DFT results

indium aluminum gallium telluride (In2AlGaTe4) [I-42m, #121] | DFT-HSE06 | calculated minimum direct energy gap: 0.288 eV
Cs2MgSiS4 [I-42m, #121] | DFT-PBEsol | calculated minimum direct energy gap: 3.364 eV
La2NbAsO8 [I-4m2, #119], (100)-plane biaxial strain: -1% | GW (G0W0 from HSE06) | calculated minimum direct energy gap: 7.237 eV
Ca3BiBrCl2 [P4/mmm] | DFT-r2SCAN | calculated minimum direct energy gap: 2.024 eV
ordered Si0.4375Ge0.5625 [P3m1, #156], uniaxial [0001] strain of +2.4% | HISS | calculated minimum direct energy gap: 1.459 eV | ΔE vs. the undeformed cell: 7.750 meV per atom | tension-positive uniaxial stress: 4.810 GPa
Cu2ZnGeSe2Te2 [Fmm2, #42] | DFT-HSE06 (remark: doubtful) | calculated minimum direct energy gap: 0.396 eV
BaZnTe2O7 [Ama2] | optB88-vdW | calculated minimum direct energy gap: 2.089 eV
intermetallic Nb2Fe3Sn2 [R3m, #160] | DFT-PBEsol | calculated minimum direct energy gap: 0.659 eV
BeZnSTe [R3m, #160], uniaxial [0001] strain of -0.8% | DD-RSH-CAM | calculated minimum direct energy gap: 1.967 eV
Li2SiS3 [Cc, #9] | DFT-HSE06 | calculated minimum direct energy gap: 4.331 eV
cubic antiperovskite Ca3SnO, uniaxial ε_[111] = -4.5%, ε_⊥ = 0 | DFT-r2SCAN (remark: doubtful: the gap is so narrow that the bands may be crossed or inverted) | calculated minimum direct energy gap: 0.019 eV
MgIn2GeN4 [I-42m], -1% biaxial strain in the (100) plane | DFT-r2SCAN | calculated minimum direct energy gap: 1.244 eV
SrAgAsO4 [Cmcm, #63], at the lattice parameters of CaAgAsO4 | DFT-HSE06 | calculated minimum direct energy gap: 4.214 eV
hafnium platinum sulfide (HfPtS4) [P-3m1, #164], (0001) biaxial strain, ε_∥ = +2%, ε_⊥ = 0 | DFT (LDA) | calculated minimum direct energy gap: 1.022 eV
Na2Ga2SeTe3 [C2, #5] | DD-RSH-CAM | calculated minimum direct energy gap: 2.843 eV
Na3TeF [Pm-3m, #221] | DFT-HSE06 | calculated minimum direct energy gap: 3.488 eV
lithium lutetium bismuth telluride (Li2LuBiTe4) [P2/m, #10] | HISS+SOC | calculated minimum direct energy gap: 1.462 eV | directional harmonic mean hole mass ⟨1/m_h*⟩⁻¹: 0.257 m_e
sodium lithium indium iodide (Na2LiInI4) [I4/mmm, #139] | DFT-HSE06 | calculated minimum direct energy gap: 2.225 eV
MgZn3S2Se2 [Fmm2, #42], at the lattice parameters of MgCd3S2Se2 | B3PW91 | calculated minimum direct energy gap: 2.489 eV
ordered GaP0.6Sb0.4 [R3m, #160] | DFT-HSE06 | calculated minimum direct energy gap: 0.269 eV
francium lutetium selenide (FrLuSe2) [R-3m, #166], (10-10)-plane biaxial strain: -0.8% | DFT-HSE06 | calculated minimum direct energy gap: 2.824 eV
silver aluminum sulfide (AgAlS2) [Pna21, #33], P = 4 GPa | DD-RSH-CAM | calculated minimum direct energy gap: 4.159 eV; vs experiment: AgAlS2 (I-42d) at ambient pressure: band gap = 3.13 eV (single crystal, room-temperature gap)
barium zincate (BaZnO2) [Cmcm, #63], (010)-plane biaxial strain: -1% | DFT-HSE06 | calculated minimum direct energy gap: 3.931 eV | ΔE vs. the undeformed cell: 1.811 meV per atom | mean biaxial stress (tension positive): -1.863 GPa
CaMg3Se4 [Cm], at 3 GPa | DFT-HSE06 | calculated minimum direct energy gap: 2.796 eV